Calculations on tetragonal BaCoRhP<sub>2</sub> (space group #119) with DFT-PBEsol yield a mean atomic volume of 18 Å3/atom.
Calculations on trigonal Ni<sub>2</sub>Sn<sub>3</sub> (space group #164) with DFT (r2SCAN) yield a mean atomic volume of 19 Å3/atom.
Calculations on orthorhombic MgSnO<sub>3</sub> (space group #63) with DFT (r2SCAN) yield a mean atomic volume of 11 Å3/atom.
With DFT-PBEsol, we obtain for orthorhombic Ag<sub>2</sub>ScInS<sub>4</sub> (space group #17) (SL with (m, n) = (2, 2)) a mean atomic volume of 24 Å3/atom.
Calculations on cubic HfMn<sub>4</sub>Zn (space group #216) with HSE03 (remark: doubtful: a missing or small moment may come from starting with too little spin, or none) yield a mean atomic volume of 13 Å3/atom.
With MACE-MPA-0+D3(BJ) (machine-learned potential), we obtain for BaSrCaSnO (space group Pmmm) (1 + 1 superlattice) a mean atomic volume of 27 Å3/atom.
As measured, NiTi (P21/m) has a volume of 13.69 Å³/atom (diffraction). With PET-OMat-S (machine-learned potential), we obtain for NiTi (space group P21/m) a mean atomic volume of 14 Å3/atom.
Calculations on monoclinic Sr<sub>2</sub>Fe<sub>2</sub>As<sub>2</sub>N (space group #12) with PET-OMat-S (machine-learned potential) yield a mean atomic volume of 19 Å3/atom.
When VO2 (Pnma) is measured, the volume is 11.21 Å³/atom (diffraction). Calculations on paramontroseite VO2 (space group Pnma) with MACE-MPA-0 (machine-learned potential) (remark: doubtful: it relaxed to a cell whose proportions differ from the given one's by over 8%) yield a mean atomic volume of 11 Å3/atom.
Calculations on rhombohedral Ga<sub>2</sub>AsSb (space group #166) with MACE-MPA-0 (machine-learned potential) yield a mean atomic volume of 21 Å3/atom.
With DFT (r2SCAN), we obtain for HfTiPd6 (space group P4/mmm) (1 + 1 superlattice) a mean atomic volume of 15 Å3/atom.
Calculations on CeAgOS (space group P4/nmm) with MACE-MPA-0 (machine-learned potential) yield a mean atomic volume of 18 Å3/atom.
In the lab, YSi2 (P6/mmm) shows a volume of 17.71 Å³/atom (diffraction). Calculations on ThSi2-type YSi2 (space group I41/amd) with HSE12s yield a mean atomic volume of 19 Å3/atom.
In the lab, Ni2In3 (P-3m1) shows a volume of 17.65 Å³/atom (diffraction). Calculations on trigonal Ni<sub>2</sub>In<sub>3</sub> (space group #164) with DFT (r2SCAN) yield a mean atomic volume of 18 Å3/atom.
With DFT-PBEsol, we obtain for cubic Ta<sub>6</sub>RhSb (space group #200) (SL with (m, n) = (1, 1)) a mean atomic volume of 17 Å3/atom.
Experiment gives MgMoO4 (C2/m) a volume of 13.23 Å³/atom (293 K, diffraction). With SevenNet-0 (machine-learned potential), we obtain for wolframite-type MgMoO<sub>4</sub> a mean atomic volume of 11 Å3/atom.
With r2SCAN+rVV10, we obtain for monoclinic TaMoCr<sub>2</sub>C<sub>2</sub> (space group #6) a mean atomic volume of 11 Å3/atom.
With DFT-PBEsol, we obtain for Pb2SeS (space group P-3m1) (3 + 3 superlattice) a mean atomic volume of 27 Å3/atom.
Calculations on tetragonal LaCoGa<sub>2</sub>Bi (space group #123) with DFT (LDA) yield a mean atomic volume of 21 Å3/atom.
With DFT (r2SCAN), we obtain for orthorhombic Cs<sub>2</sub>Tl<sub>2</sub>NiPdSe<sub>4</sub> (space group #25) (SL with (m, n) = (1, 1)) a mean atomic volume of 30 Å3/atom.
When AgGaS2 (I-42d) is measured, the volume is 21.30 Å³/atom (diffraction). Calculations on trigonal AgGaS<sub>2</sub> (space group #156) with DFT (r2SCAN) yield a mean atomic volume of 19 Å3/atom.
Experiment gives W (Im-3m) a volume of 15.85 Å³/atom (diffraction). Calculations on W with PET-OMAD-S (machine-learned potential) yield a mean atomic volume of 16 Å3/atom.
Calculations on tetragonal ZnCdS<sub>2</sub> (space group #123) (SL with (m, n) = (3, 3)) with DFT (r2SCAN) yield a mean atomic volume of 18 Å3/atom.
Calculations on orthorhombic Co<sub>2</sub>Zn<sub>2</sub>SnGe (space group #38) (SL with (m, n) = (1, 1)) with DFT (r2SCAN) yield a mean atomic volume of 16 Å3/atom.